Calculated properties

Experiment gives BaZn(BO3)F (P-6) a volume of 13.59 Å³/atom (diffraction).
Task: estimate the HSE06 hybrid DFT result for hexagonal BaZn(BO$_3$)F [P$\bar{6}$].
Answer: cell volume per atom 13.7 Å^3/atom